- cubic SrPbTi2O6 (Fm-3m): DFT-PBEsol heat of formation -2.83 eV per atom
- orthorhombic InCu3O2 (Cmme): DFT (LDA) (remark: doubtful: it relaxed to a cell whose proportions differ from the given one's by over 8%) heat of formation -0.51 eV per atom
- orthorhombic Cd2SSe (Pmmn), at 1.5 gigapascals: rVV10 (remark: doubtful) mean density of states in a window of roughly ±0.2 eV centred on E_F 0.113 states/eV per atom
- V5B2Si (I4/mcm), +2% biaxial strain in the (001) plane, other dimensions held: DFT-r2SCAN mean NN distance 2.207 Å, shortest bond length from V to its first coordination sphere 2.248 Å, longest center-to-vertex distance in the V coordination polyhedron 2.677 Å
- t-tellurium, under uniaxial strain of +1.5% in the [11-20] direction: PBE+D3(BJ) a-axis length 4.301 Å, c 5.932 Å, ρ_calc 6.627 g/cm³, mean NN distance 2.932 Å, shortest bond length from Te to its first coordination sphere 2.932 Å, longest center-to-vertex distance in the Te coordination polyhedron 2.936 Å; vs experiment: unstrained Te (A8, P3121): a = 4.456, c = 5.927 Å (298 K); unstrained Te (hexagonal-rhombohedral, metallic, P3121): density = 6.24 g/cm³
- Sb2SSeTe, 2D sheet, biaxial in-plane strain ε = +3%: DFT (LDA) (remark: doubtful) valence band maximum below the vacuum level 5.31 eV
- WNbTe4, sheet: rSCAN mean density of states in a window of roughly ±0.2 eV centred on E_F 0.336 states/eV per atom
- orthorhombic Pd3Zn3Al2 (Pmm2): DFT-PBE V/N 14.8 Å³/atom
- rutile niobium dioxide: PW91 mean density of states in a window of roughly ±0.2 eV centred on E_F 0.509 states/eV per atom
- hexagonal NbC (niobium monocarbide) (P-6m2): DFT (LDA) mean density of states in a window of roughly ±0.2 eV centred on E_F 0.833 states/eV per atom, avg. Fermi velocity v_F 3.617 10⁵ m/s
- ReSeTe (P-3m1): DFT-r2SCAN (remark: doubtful: it includes the strain energy of another functional's geometry) heat of formation 0.08 eV per atom
- rhombohedral ScInAl2S6 (R3): DFT-PBEsol K_0 92 GPa
- hexagonal Cu2InGaO4 (P-6m2), under uniaxial strain of -0.75% in the [0001] direction: r2SCAN+D4 V/N 12.1 Å³/atom
- macedonite (PTO), under biaxial strain of -1.5% in the (100) plane: DFT-PBEsol V/N 12.4 Å³/atom; vs experiment: unstrained PbTiO3 (P4mm): volume = 12.62 Å³/atom (298 K, diffraction)
- monoclinic ScCu2InO4 (C2/m), under biaxial strain of -2.25% in the (001) plane: AM05 computed smallest valence-to-conduction band gap at the same k-point 1.434 eV
- monoclinic BaSnS2 (P21/c), under biaxial strain of +2% in the (010) plane: DFT-PBEsol computed smallest valence-to-conduction band gap at the same k-point 1.756 eV; vs experiment: unstrained BaSnS2 (monoclinic, P21/c): band gap = 2.4 eV